Computed values

As measured, YNi2B2C (I4/mmm) has a C11 of 284 GPa (300 K, time of flight), a C12 of 157 GPa (300 K, ultrasound) and a C13 of 125 GPa (300 K, ultrasound). At the DFT-PBE level, yttrium nickel borocarbide (YNi$_2$B$_2$C) (I4/mmm, No. 139) shows a shear modulus (isotropic average) of 75.0 GPa, an effective isotropic Young modulus Y of 198 GPa, a ν$_{iso}$ of 0.320, an elastic constant C$_{11}$ of 280 GPa, an elastic constant C$_{12}$ of 136 GPa and an elastic constant C$_{13}$ of 138 GPa.
In the lab, Ru2TiSi (Fm-3m) shows a = 5.96 Å (L2_1, powder, XRD Rietveld refinement). According to BEEF-vdW, Ru2TiSi (Fm-3m) has a unit-cell parameter a of 6.004 Å.
In experiments on CMgNi3 (Pm-3m), the Debye temperature is 280 K (cubic anti-perovskite). At the DFT (LDA) level, antiperovskite CMgNi$_3$ shows a longitudinal wave velocity v$_l$ of 6.60 km s⁻¹, a shear sound velocity of 3.07 km s⁻¹ and a Debye temperature of 455 K.
As measured, HoAu3 (Pmmn) has a volume of 19.13 Å³/atom (diffraction). At the HSE06+D3 level, HoAu$_3$ intermetallic (Pmmn, No. 59) shows a mean atomic volume of 18.5 Å³ per atom.
According to BLYP, La$_3$Ni intermetallic (Pnma, No. 62) has a mean atomic volume of 32.6 Å³ per atom.
Experiment gives NiFe2O4 (Fd-3m) a bulk modulus of 198.2 GPa. At the DFT-HSE06 level, inverse spinel NFO (Imma, No. 74) shows a B$_0$ of 200 GPa.
At the rev-vdW-DF2 level, calcite-type vanadium(III) borate (R$\bar{3}$c, No. 167) shows a heat of formation of -2.46 eV/atom.
Experimentally, Ga4SnS7 (Pc) has a band gap of 3.1 eV (monoclinic). According to G0W0 from HSE06, the gallium tin sulfide Ga$_4$SnS$_7$ (Pc, No. 7) (based on the r2SCAN crystal structure) has a theoretical smallest valence-to-conduction band separation at the same k-point of 4.18 eV.